[r2SCAN+rVV10] GeSeS in #24: atomic volume = 25.2 Å³/atom
[DFT-r2SCAN] Li-Sc-Rh-Ga compound LiScRh4Ga2 in #166, (11-23) surface plane: electron work function = 3.86 eV
[r2SCAN+U+rVV10] GeWO5(001) surface in #85: ionization potential = 9.15 eV
[DFT-r2SCAN] Cu2NiO4 (copper nickel oxide) in #12: atomic volume = 10.2 Å³/atom
[r2SCAN+rVV10] CsInAs (cesium indium arsenide) in #71: total magnetic moment per atom = 0.00 Bohr magnetons per atom
[DFT-r2SCAN] Cu-Ga-Al compound CuGaAl in #216: atomic volume = 15.6 Å³/atom
[the study of adsorption in HSE06+D4 (starting from r2SCAN's structures)] Cu4Mg4NiO9 (copper magnesium nickel oxide) in #12, (80-1) surface plane, slab: large: adsorption energy E_ads of OH calculated using HSE06 with the D4 dispersion correction = 1.61 eV
[r2SCAN+rVV10] Cs8PdI6 (cesium palladium iodide) in #139, neutral I vacancy (V_I), under iodine-rich conditions: defect formation energy = 3.74 eV
[DFT-r2SCAN] CaNdSc4O8 in P21/c (remark: 4f moments left out): total magnetic moment per atom = 0.00 Bohr magnetons per atom
[r2SCAN, against HSE06's band edges] Zn3TeS2 in #9, H at an interstitial site (H_i): donor ionization energy ΔED from the conduction band edge = 1.12 eV, acceptor charge transition level referenced to the VBM = 1.46 eV, deepest defect energy level (above the VBM or below the CBM, whichever is closer) = 1.12 eV, defect formation energy of interstitial hydrogen in the +1 charge state for EF at the top of the valence band = 0.70 eV
[HSE06, as a correction to r2SCAN+rVV10] Ge2As2S6ClF(0001) surface in #143: HSE06 ionisation potential (IP) for the lowest-energy facet = 6.78 eV, E_vac − EC (HSE06) = 3.43 eV
[DFT-r2SCAN] ordered Mg0.25Cd0.75Te in #121: enthalpy of formation = -0.69 eV/atom
[DFT-PBEsol] RbHf2N3 (rubidium hafnium nitride) in #164: compression modulus = 141 GPa
[r2SCAN+rVV10] LaAsS in #62: enthalpy of formation = -1.93 eV/atom
[r2SCAN+rVV10] ScTe (scandium telluride) in #164: atomic volume = 25.2 Å³/atom [experiment: ScTe (P63/mmc): volume 24.71 Å³/atom (293 K, diffraction)]
[DFT-r2SCAN] Ba3Sr9Bi4Br12 (barium strontium bismuth bromide) in #5, (20-1) surface plane: E_surf = 0.24 J m-2
[r2SCAN+D4] ZnCdBi2O4Cl2 in #6: compression modulus = 47 GPa
[r2SCAN+rVV10] beta-CdP2: G-modulus = 29 GPa, Young modulus = 77 GPa
[DFT-r2SCAN] Hg2Hf2Zr2N3 (mercury hafnium zirconium nitride) in #164: total magnetic moment per atom = 0.00 Bohr magnetons per atom
[DFT-r2SCAN] AlCuBPN4(110) surface in #82 (remark: may be polar): E_surf = 2.21 J m-2
[DFT-r2SCAN] Mg-Ni-Pt-Ag compound MgNi21Pt42Ag8 in #156: largest atomic magnetic moment = 1.17 Bohr magnetons, saturation magnetization = 0.07 T, abs((N_↑ − N_↓)/(N_↑ + N_↓)) at EF = 15 %, min(E_non-FM) − EFM = -24 meV per magnetic atom
[DFT-r2SCAN] Os-V-Al compound Os2VAl in #225: enthalpy of formation = -0.57 eV/atom
[DFT-r2SCAN] RbScO2 (rubidium scandium oxide) in #33, (011) surface plane: E_surf = 0.88 J m-2
[r2SCAN+rVV10] TiSn2O4 (titanium tin oxide) in #55: total magnetic moment per atom = 0.00 Bohr magnetons per atom